Computed values

PbHg4S5 in I4/mmm was studied in PBEsol, where its volume equals 21.4 Å³/atom. Within HSE06, monoclinic Mg2Pb2S2TeSe in Pm, No. 6 is found to have a volume of 31.6 Å³/atom. Sr3Ga3Ge2TaO14 in P321 (+2% biaxial strain in the (0001) plane) was studied in r²SCAN, where its volume equals 13.9 Å³/atom. monoclinic ditungsten pentoxide (W2O5) in C2/c, No. 15 (biaxially strained by -1% in the (001) plane) was studied in HSE06, where its volume equals 11.5 Å³/atom. cubic LuNbCo4 in F-43m, No. 216 was studied in MACE-MPA-0 (machine-learned potential), where its volume equals 13.8 Å³/atom. orthorhombic titanium(IV) nitride (Ti3N4) in Pnma, No. 62 was studied in HSEsol+SOC, where its volume equals 9.6 Å³/atom. Ti5Si in R32 (at 7.5 GPa) was studied in r²SCAN, where its volume equals 15.4 Å³/atom. Within PET-OMat-S+D3(BJ) (machine-learned potential), orthorhombic molybdenum hexafluoride is found to have a volume of 14.9 Å³/atom. In experiments on MoF6 (Pnma), the volume is 14.21 Å³/atom (diffraction). cubic Mg6SnSiNF in F-43m, No. 216 was studied in PET-MAD-S 1.6 (machine-learned potential), where its volume equals 16.2 Å³/atom. cubic Cs2NpBr6 in Fm-3m, No. 225 was studied in sX-LDA, where its volume equals 35.1 Å³/atom. A-type neodymia was studied in r²SCAN (remark: doubtful: the cell isn't fully relaxed), where its volume equals 15.2 Å³/atom. As measured, Nd2O3 (P321) has a volume of 15.35 Å³/atom (diffraction). Within r²SCAN, trigonal Sn4CGe3 in P3m1, No. 156 is found to have a volume of 25.4 Å³/atom. Within PBEsol, Sn2GeSi5 in Ima2 is found to have a volume of 23.7 Å³/atom. Within SevenNet-0 (machine-learned potential), triclinic Mg2Ge2SbPAs2 in P1, No. 1 is found to have a volume of 26.1 Å³/atom. orthorhombic LaNi2SiN in Cmcm, No. 63 was studied in MACE-MPA-0 (machine-learned potential), where its volume equals 14.0 Å³/atom. tetragonal CaGa2Sb in P4/mmm, No. 123 was studied in rev-vdW-DF2, where its volume equals 23.0 Å³/atom.